Simulation summary

PBEsol run on Co2Ge2STe3 (space group R3m), on the lattice of Sn2Ge2STe3 (remark: without LO-TO splitting) finished: highest phonon wavenumber at q = 0 (without LO–TO splitting) = 208 cm⁻¹
HSE06+D3 run on C5N4 (space group R3c, rhombohedral) (remark: without LO-TO splitting) finished: highest phonon wavenumber at q = 0 (without LO–TO splitting) = 2447 cm⁻¹
r2SCAN run on Rb6OTe2 (space group P-3m1) (remark: without LO-TO splitting) finished: highest phonon wavenumber at q = 0 (without LO–TO splitting) = 262 cm⁻¹
PBEsol run on CaSn2Se3 (space group Immm), +2.25% shear strain between [001] and [010] (remark: without LO-TO splitting) finished: highest phonon wavenumber at q = 0 (without LO–TO splitting) = 186 cm⁻¹
HSE06 run on rutile-type TaO2 (remark: without LO-TO splitting) finished: highest phonon wavenumber at q = 0 (without LO–TO splitting) = 706 cm⁻¹
PET-MAD-S 1.6 (machine-learned potential) run on Rb2AsCl5 (space group I4mm, tetragonal) (remark: without LO-TO splitting) finished: highest phonon wavenumber at q = 0 (without LO–TO splitting) = 380 cm⁻¹
PET-OMAD-S (machine-learned potential) run on Zr3Co (space group Cmcm, orthorhombic), +2.25% shear deformation between [010] and [001] (remark: without LO-TO splitting) finished: highest phonon wavenumber at q = 0 (without LO–TO splitting) = 212 cm⁻¹
r2SCAN+rVV10 run on SnIn2Te4 (space group R-3m, rhombohedral) (remark: without LO-TO splitting) finished: highest phonon wavenumber at q = 0 (without LO–TO splitting) = 156 cm⁻¹
PET-OMat-S (machine-learned potential) run on Au2In2BiSb (space group P-4m2, tetragonal), under biaxial strain of +3% in the (001) plane (remark: without LO-TO splitting) finished: highest phonon wavenumber at q = 0 (without LO–TO splitting) = 121 cm⁻¹
HSE06 run on NiIn2 (space group P4/mmm) (remark: without LO-TO splitting) finished: highest phonon wavenumber at q = 0 (without LO–TO splitting) = 208 cm⁻¹
PBEsol run on Bi2O2Se (space group I4/mmm), +3% biaxial strain in the (100) plane (remark: without LO-TO splitting) finished: highest phonon wavenumber at q = 0 (without LO–TO splitting) = 418 cm⁻¹
PBEsol run on InGa2Zn (space group Pmmm, orthorhombic) (remark: without LO-TO splitting) finished: highest phonon wavenumber at q = 0 (without LO–TO splitting) = 167 cm⁻¹
r2SCAN run on Cs2KRbPt2C4 (space group Cm, monoclinic), (010)-plane biaxial strain: -3%, cell clamped out of plane (remark: without LO-TO splitting) finished: highest phonon wavenumber at q = 0 (without LO–TO splitting) = 1951 cm⁻¹
SevenNet-0 (machine-learned potential) run on Ca2Au2SeTeF2 (space group P4mm, tetragonal) (remark: without LO-TO splitting) finished: highest phonon wavenumber at q = 0 (without LO–TO splitting) = 268 cm⁻¹
r2SCAN run on ZnAlBO4 (space group I-4) (remark: without LO-TO splitting) finished: highest phonon wavenumber at q = 0 (without LO–TO splitting) = 936 cm⁻¹
PBEsol run on Co4Ti3Fe (space group Im-3m, cubic) (remark: without LO-TO splitting) finished: highest phonon wavenumber at q = 0 (without LO–TO splitting) = 314 cm⁻¹
r2SCAN run on CaNiMnGe2 (space group I-4m2, tetragonal) (remark: without LO-TO splitting) finished: highest phonon wavenumber at q = 0 (without LO–TO splitting) = 274 cm⁻¹
r2SCAN+D3(BJ) run on Ta2Se (space group P4/nmm, tetragonal), under uniaxial strain of +2.4% in the [100] direction, other dimensions fixed (remark: without LO-TO splitting) finished: highest phonon wavenumber at q = 0 (without LO–TO splitting) = 220 cm⁻¹
PBEsol run on Sc4ZrCu (space group P4/mmm, tetragonal) (remark: without LO-TO splitting) finished: highest phonon wavenumber at q = 0 (without LO–TO splitting) = 205 cm⁻¹
PBEsol run on SrMgZn2F8 (space group Cmmm, orthorhombic), (001)-plane biaxial strain: +2.4%, cell clamped out of plane (remark: without LO-TO splitting) finished: highest phonon wavenumber at q = 0 (without LO–TO splitting) = 455 cm⁻¹
PBEsol run on Sr3AsBr3 (space group Pm-3m, cubic), fixed Sr3SbBr3 cell (remark: without LO-TO splitting) finished: highest phonon wavenumber at q = 0 (without LO–TO splitting) = 126 cm⁻¹
MACE-MPA-0 (machine-learned potential) run on Y2AsN (space group P4/mmm), at 2.5 GPa (remark: without LO-TO splitting) finished: highest phonon wavenumber at q = 0 (without LO–TO splitting) = 288 cm⁻¹
MACE-MPA-0 (machine-learned potential) run on δ-Al3Ni2, +2.25% shear deformation between [0001] and [11-20] (remark: without LO-TO splitting) finished: highest phonon wavenumber at q = 0 (without LO–TO splitting) = 362 cm⁻¹
PET-OMat-S+D3(BJ) (machine-learned potential) run on CsZnP (space group P-6m2) (remark: without LO-TO splitting) finished: highest phonon wavenumber at q = 0 (without LO–TO splitting) = 308 cm⁻¹
HSE06+D3 run on BI3 (space group P6_3/m, hexagonal), pressure: 4 GPa (remark: without LO-TO splitting) finished: highest phonon wavenumber at q = 0 (without LO–TO splitting) = 727 cm⁻¹
r2SCAN+D3(BJ) run on beta-GaS (space group P6_3/mmc, hexagonal), +2.25% shear deformation between [1-100] and [11-20] (remark: without LO-TO splitting) finished: highest phonon wavenumber at q = 0 (without LO–TO splitting) = 367 cm⁻¹ [experiment: unstrained GaS (layered hexagonal, P63/mmc): highest zone-centre phonon 359 cm⁻¹ (Raman spectroscopy)]
PBEsol run on Sc4PS4 (space group I4/m, tetragonal) (remark: without LO-TO splitting) finished: highest phonon wavenumber at q = 0 (without LO–TO splitting) = 358 cm⁻¹
r2SCAN run on ZnHgTi2O6 (space group R3, rhombohedral), -1.2% [0001] uniaxial strain (remark: without LO-TO splitting) finished: highest phonon wavenumber at q = 0 (without LO–TO splitting) = 693 cm⁻¹
PBEsol run on Y2ZrO5 (space group Cmc2_1, orthorhombic), fixed Bi2ZrO5 cell (remark: without LO-TO splitting) finished: highest phonon wavenumber at q = 0 (without LO–TO splitting) = 811 cm⁻¹
r2SCAN+D3(BJ) run on InBrI2 (space group Cm, monoclinic) (remark: without LO-TO splitting) finished: highest phonon wavenumber at q = 0 (without LO–TO splitting) = 248 cm⁻¹
r2SCAN run on AgIn2PSe2 (space group I-4m2, tetragonal), under biaxial strain of +1% in the (001) plane (remark: without LO-TO splitting) finished: highest phonon wavenumber at q = 0 (without LO–TO splitting) = 307 cm⁻¹
PBEsol run on Fr2NaInF6 (space group Fm-3m) (remark: without LO-TO splitting) finished: highest phonon wavenumber at q = 0 (without LO–TO splitting) = 458 cm⁻¹